optB86b-vdW run on Pd6Sc4TiV in C2/m (remark: doubtful: it includes the strain energy of another functional's geometry) finished: formation energy = -0.67 eV/atom
MS2 run on BaBiNa in F-43m finished: electron effective mass = 0.17 m_e
PET-OMat-S (machine-learned potential) run on Cd4HgS4Te in Imm2, +2% biaxial strain in the (001) plane, other dimensions held finished: lowest optical phonon at the zone centre (negative if imaginary) = 28.03 cm⁻¹
rVV10 run on F6NO2Pt in Cmmm finished: lowest optical phonon at the zone centre (negative if imaginary) = -25.88 cm⁻¹
GFN1-xTB (tight binding) run on CGe13 in I-4m2, (001) biaxial strain, ε∥ = +2%, ε⊥ = 0 finished: density of states within about 0.4 eV of the Fermi level = 0.101 states/eV per atom, energy relative to the unstrained cell = 9.426 meV/atom, mean in-plane stress, positive in tension = 3.150 GPa
SevenNet-l3i5 (machine-learned potential) run on Li5O4Tl in P2/m finished: volume = 10.1 Å³/atom [measured: Li5O4Tl (P42/nmc): volume 10.34 Å³/atom (diffraction)]
PET-OMAD-S (machine-learned potential) run on Se4Tl3V in I-43m, +4.5% (111) biaxial strain finished: energy relative to the unstrained cell = 5.671 meV/atom, mean in-plane stress, positive in tension = 0.939 GPa
r²SCAN run on A15 Cr3Ge finished: lattice constant a = 4.546 Å, density = 8.080 g/cm³, mean distance to the nearest neighbour = 2.340 Å [measured: a = 4.623 Å (β-W type), density 7.28 g/cm³ (cubic)]